Calculated properties

Formula  Space group  Case  experiment  Theory  Result
monoclinic BaC₂  #15  Cs-for-Ba substitution, doped with 25% cesium  -  hybrid DFT (HSE06)  calculated widest DOS gap near the Fermi level E_F 2.877 eV; calculated occupied-unoccupied gap 0.067 eV; total spin magnetic moment of the cell 1 μ_B; max. atomic spin moment m_s 0.106 μ_B
cubic YScZnIn  #216  -  -  DFT (LDA)  DOS within ~0.2 eV of E_F 0.804 states/eV per atom; avg. Fermi velocity v_F 2.797 10⁵ m/s
rhombohedral Ni₃Sn₄  #166  -  Ni3Sn4 (C2/m): band gap 0 eV (metallic, no gap)  hybrid DFT (HSE06)  calculated energy gap 0.00 eV
monoclinic ScNbO₄(100) surface  #12  film 12.3 angstroms in thickness  ScNbO4 (P2/c): optical gap 4.8 eV (from a fit with excitons, not a Tauc plot, at room temperature, by diffuse reflectance, on a powder)  hybrid DFT (HSE06)  calculated energy gap 4.61 eV